Mn2CoIn (F-43m): theory against experiment

Net moment: measured: 0.475 μB (saturation moment per atom, polycrystal, 5 K, SQUID) | calculated: GAM 0.137 μB/atom